cubic Au₂CdY (space group Fm-3m) by PBEsol -> density of states within about 0.2 eV of the Fermi energy 0.514 states/eV per atom, mean Fermi velocity ⟨vF⟩ 7.413 10⁵ m/s
orthorhombic O₆Si₂Ti (space group C222), +2.4% isotropic strain within the (100) plane by LDA -> electron effective mass 2.57 m_e
orthorhombic ordered NiSi₀.₂₅Ge₀.₇₅ (space group Pmn2₁), -3% [001] uniaxial strain by PBEsol -> density of states within about 0.4 eV of the Fermi energy 0.281 states/eV per atom, σ_uniaxial (tensile > 0) -3.992 GPa
trigonal Hg₃Se₂Te (space group P3m1) by PET-MAD-S 1.6 (machine-learned potential) (remark: without LO-TO splitting) -> highest-frequency Γ mode without LO–TO splitting 172 cm⁻¹
orthorhombic manganese telluride (space group Cmc2₁) by HSEsol -> largest local magnetic moment (spin contribution) 4.390 μB; vs lab value: MnTe (NiAs type, P63/mmc): ordered moment = 5 μB (for Mn)
ZrSn4S8Se2 (space group P3m1) by optB88-vdW -> calculated lowest direct bandgap 1.017 eV
trigonal C₂Ge₂Si₃Ta (space group P3m1) by PBE (remark: doubtful: it includes the strain energy of another functional's geometry) -> formation energy 0.2 eV atom⁻¹
trigonal AgBr₂In (space group P-3m1), +3% isotropic strain within the (0001) plane by PBE -> V/N 31 Å3/atom
orthorhombic ordered Sn₀.₅Si₀.₅O₂ (space group Cmmm), shear strain of +4.5% between the [100] and [010] directions by rigid-ion Morse (force field) -> total energy per atom referenced to zero strain 6.744 meV per atom, shear stress σs 4.767 GPa
trigonal ordered HfS₁.₅Se₀.₅ (space group P3m1), +3% isotropic strain within the (0001) plane by PET-OMAD-S+D3(BJ) (machine-learned potential) -> V/N 22 Å3/atom
hexagonal GePdTi (space group P-62m) by PBEsol -> V/N 15 Å3/atom; vs lab value: volume = 15.52 Å³/atom (293 K, diffraction)
ordered W₀.₅Mo₀.₅Se₂, 2D form, in-plane εxx = εyy = +3% by GFN1-xTB (tight binding) (remark: without LO-TO splitting) -> highest-frequency Γ mode without LO–TO splitting 296 cm⁻¹
rhombohedral copper chromium disulfide (space group R-3m), -1% [0001] uniaxial strain by PBEsol -> electron effective mass 0.66 m_e
orthorhombic Ga₃NPSb (space group Imm2) by PBE -> V/N 20 Å3/atom
trigonal ordered CdS₀.₇₅Se₀.₂₅ (space group P3m1) by SevenNet-l3i5 (machine-learned potential) -> stiffness matrix element C44 13.24 GPa, νH 0.365, longitudinal wave speed cL in a polycrystal 3.869 km/s, polycrystalline shear wave velocity 1.781 km/s, Debye temperature (elastic) 198.8 K
monoclinic ordered Zr₀.₅Ti₀.₅Si₂ (space group C2/m), +1% isotropic strain within the (010) plane by r2SCAN -> V/N 16 Å3/atom
tetragonal Co₄Fe₅Ni (space group P4/mmm) by PBE (remark: doubtful) -> density of states within about 0.2 eV of the Fermi energy 0.948 states/eV per atom
MgO₂Sn, 2D form by HSE06@PBE -> ionisation energy 5.7 eV
HfS₄Sn, 2D form by PBEsol -> ionisation energy 6.5 eV
orthorhombic tantala (space group Pmmn), -1.5% [001] uniaxial strain by GLLB-SC -> electron effective mass 0.54 m_e
hexagonal zinc telluride (space group P6₃mc) by PBEsol (remark: doubtful) -> total (electronic + ionic) dielectric constant 11; vs lab value: ZnTe (phase not stated): static permittivity = 10.1 (low frequency)
rhombohedral Hf₄Si₅W (space group R-3m) by PBEsol -> V/N 18 Å3/atom
monoclinic CrNb₂Se₄ (space group C2/m), +2% [100] uniaxial strain by PBEsol (remark: doubtful) -> maximum distance from Nb to its first-shell neighbors 2.890 Å, ⟨ε⊥⟩ -0.512 %
trigonal AlCu₂InS₄ (space group P-3m1) by PBE -> direction-averaged hole mass mh (harmonic mean) 0.770 m_e